Y<sub>5</sub>GaN<sub>6</sub> in P-6m2, no. 187 by DFT-PBEsol -> mean electron mass 0.33 electron masses
Ge<sub>5</sub>SiN<sub>8</sub> in F-43m, no. 216, ε_[111] = +3%, uniaxial by DFT-PBEsol -> mean electron mass 0.40 electron masses
spinel magnesium gallate, (001) in-plane biaxial strain of -2% by mBJ -> mean electron mass 0.39 electron masses
TaLa<sub>2</sub>SbO<sub>8</sub> in Cm, no. 8, (010) in-plane biaxial strain of -1% by DFT-PBEsol -> mean electron mass 1.53 electron masses
B1 silver(I) chloride, under 2 GPa pressure by DFT-PBE -> mean electron mass 0.27 electron masses [experimental value: AgCl (Fm-3m) at ambient pressure: electron mass 0.431 m_e (polaron mass, cyclotron resonance)]
AlGa<sub>3</sub>In<sub>4</sub>N<sub>8</sub> in P-4, no. 81 by DFT (LDA) -> mean electron mass 0.09 electron masses
GeSi<sub>2</sub>N<sub>4</sub> in Cc, no. 9, (001) in-plane biaxial strain of -1% by DFT-PBEsol -> mean electron mass 0.72 electron masses
LuCsC<sub>2</sub>O<sub>6</sub> in C2/c, no. 15, ε_[100] = +2%, uniaxial by DFT-PBEsol -> mean electron mass 1.04 electron masses
ScBi2GaO6 in R-3, -3% biaxial strain in the (0001) plane by DFT (LDA) -> mean electron mass 0.41 electron masses
InNaTe<sub>2</sub> in I4/mcm, no. 140, under 0.5 GPa pressure by PBEsol+D3(BJ) -> mean electron mass 0.23 electron masses
zirconium titanate in Pc, no. 7, ε_[100] = +0.75%, uniaxial by DFT-PBEsol (remark: doubtful) -> mean electron mass 1.79 electron masses
zinc germanium nitride in R-3m, no. 166 by PBE+D3(BJ) -> mean electron mass 0.40 electron masses
Mo<sub>3</sub>WO<sub>12</sub>, sheet by DFT-r2SCAN -> mean electron mass 0.34 electron masses
Hf<sub>2</sub>ScKO<sub>6</sub> in P4/mmm, no. 123 by DFT-PBEsol (remark: doubtful) -> mean electron mass 0.86 electron masses
Al<sub>2</sub>Ga<sub>4</sub>P<sub>5</sub>As in Cm, no. 8, (001) in-plane biaxial strain of +2% by DFT-PBE -> mean electron mass 0.28 electron masses
TaPb<sub>2</sub>LaO<sub>6</sub> in C2/m, no. 12, (001) in-plane biaxial strain of -1.2% by DFT-PBE -> mean electron mass 0.36 electron masses
YSc2InN4 in Cm, +1.5% uniaxial strain along [100] by DFT-PBEsol (remark: doubtful) -> mean electron mass 0.40 electron masses
beta-bismuth monoiodide, (001) in-plane biaxial strain of +4.5% by revPBE+D3 -> mean electron mass 0.21 electron masses [experimental value: BiI (C2/m): electron mass 0.15 m_e (2.6e+18 carriers per cm³, in the basal plane, Shubnikov-de Haas cyclotron mass)]
Cs5Cl3Br2 in Cmmm by DFT-PBEsol -> mean electron mass 0.32 electron masses
CrNaSe<sub>2</sub> in C2/m, no. 12, under 3 GPa pressure by DFT-PBE (remark: not the ground state) -> mean electron mass 0.50 electron masses
tausonite (STO) by AM05 -> mean electron mass 0.55 electron masses [experimental value: electron mass 1.5 mₑ (a cyclotron mass, at a low temperature, by quantum oscillations, on electron-doped single crystals)]
MgCdSSe in Pmm2, no. 25 by mBJ -> mean electron mass 0.27 electron masses
BiSbSe<sub>3</sub>, sheet, ε<sub>biax</sub> = -1.2% in plane by DFT-r2SCAN -> mean electron mass 0.13 electron masses
Li<sub>4</sub>AsF in R-3m, no. 166 by DFT-PBE -> mean electron mass 0.31 electron masses